Computed values

r²SCAN gives substitutional Cu on the Cd site (Cu_Cd) in wurtzite cadmium(II) telluride (1 in 18) a computed widest gap near the Fermi level of 1.135 eV and a computed gap between filled and empty levels of 0.000 eV. In the lab, CdTe (wurtzite, P63mc) shows a band gap of 1.53 eV (nanostructure, micro-photoluminescence).
r²SCAN predicts that a neutral Ge vacancy in Ca2Ir2GeSi in P4mm (24-atom cell) has a density of states within about 0.4 eV of the Fermi level of 0.468 states/eV per atom.